Simulation summary

HfC2 (space group P6/mmm) (on the lattice of HfB2) was studied in LDA, where its DOS near EF (about ±0.2 eV) equals 0.302 states/eV per atom and its average band velocity magnitude at EF equals 8.069 10⁵ m/s.

Within PBEsol, AuCu3-type In3Y (space group Pm-3m) (-4.5% biaxial strain in the (001) plane, other dimensions held) is found to have a mean nearest-neighbor separation of 3.083 Å, a minimum distance from In to its nearest neighbors of 3.083 Å and a maximum distance from In to its first-shell neighbors of 3.156 Å.

Cs2GeF6 (cesium hexafluorogermanate) (space group Fm-3m) was studied in PET-MAD-S 1.6+D3(BJ) (machine-learned potential), where its volume per atom equals 19.7 Å³ per atom. In experiments on Cs2GeF6 (Fm-3m), the volume is 20.18 Å³/atom (diffraction).

hexagonal diamond silicon (space group P6_3/mmc) (+1.5% biaxial strain in the (10-10) plane) was studied in WC, where its volume per atom equals 20.8 Å³ per atom. When unstrained Si (Fd-3m) is measured, the volume is 20.02 Å³/atom (diffraction).

Within PET-OMAD-S (machine-learned potential), NiAs-type TiAs (space group P63/mmc) is found to have a second-order elastic constant C44 of 126.6 GPa, a Voigt-Reuss-Hill Poisson ratio ν_VRH of 0.297, a polycrystalline longitudinal sound velocity of 5.643 km s⁻¹, a polycrystalline transverse sound velocity of 3.032 km s⁻¹ and a θD from the mean sound velocity of 391.6 K.

Within AM05, β1-NiZn (space group P4/mmm) is found to have a theoretical energy band gap of 0.00 eV.

Within PET-OMat-S (machine-learned potential), CrB-type nickel monoboride (at 12 GPa) is found to have a volume per atom of 7.7 Å³ per atom. In the lab, NiB (Cmcm) at ambient pressure shows a volume of 8.02 Å³/atom (diffraction).

Na2O (sodium oxide) (space group Fm-3m) was studied in HSE06@PBE, where its theoretical direct gap Eg,dir equals 3.542 eV.

Within optB86b-vdW, YGa2 (space group P6/mmm) (-2.25% biaxial strain in the (11-20) plane) (remark: doubtful: the average over energy may be far from the value at the Fermi level itself, and can even change the other way) is found to have a DOS near EF (about ±0.2 eV) of 0.430 states/eV per atom.

Within PBEsol, wurtzite zinc sulphide (-1% biaxial strain in the (0001) plane) is found to have a reciprocal of the direction-averaged inverse hole effective mass of 0.426 mₑ, a VRH shear modulus G of 33.94 GPa, an aggregate Young's modulus Y (VRH) of 89.76 GPa, a second-order elastic constant C11 of 132.0 GPa and a second-order elastic constant C12 of 65.70 GPa. In experiments on unstrained ZnS (P63mc), the hole mass is 1.4 m_e (along c, top), the shear modulus is 33.3 GPa (single crystal), the Young's modulus is 87.3 GPa (single crystal), the C11 is 131.2 GPa and the C12 is 66.3 GPa.

C15 Mo2Zr was studied in r²SCAN (remark: without LO-TO splitting), where its highest-frequency Γ mode without LO–TO splitting equals 323 1/cm.

hcp Y (space group P63/mmc) (-0.75% biaxial strain in the (11-20) plane) was studied in PBEsol, where its λep equals 0.684 and its electron mean free path λ (300 K) equals 2.183 nm. Measurements on unstrained Y (α, P63/mmc) find an electron–phonon coupling constant of 0.3.